Calculations on InAg4La [F-43m] with HSE06 hybrid DFT yield a V/N of 21.4 Å³/atom.
Calculations on WNi2 [Immm] with DFT (PBEsol) yield a V/N of 12.0 Å³/atom.
Calculations on InZnRh2 [P4/mmm] (+2% biaxial strain in the (110) plane) with HISS yield a calculated band-gap energy of 0.00 eV.
Calculations on cubic ZrO2 with DFT-LDA yield a V/N of 10.6 Å³/atom. As measured, it has a volume of 11.34 Å³/atom (diffraction).
Calculations on Sc3CdO [Pm-3m] with MACE-MPA-0 (machine-learned potential) yield a minimum optical phonon frequency ω_min at the Γ point (imaginary modes negative) of 134.3 cm^-1.
Calculations on W2TaN3 [P63mc] with DFT (PBEsol) yield a density of electronic states g(E) within roughly 0.4 eV on either side of the Fermi level of 0.674 states/eV per atom.
Calculations on ScGeSbTe4 [R3m] with TM yield a calculated band-gap energy of 0.00 eV.
Calculations on PbFeCo2 [Fm-3m] with DFT (PBEsol) yield a minimum optical phonon frequency ω_min at the Γ point (imaginary modes negative) of 149.7 cm^-1.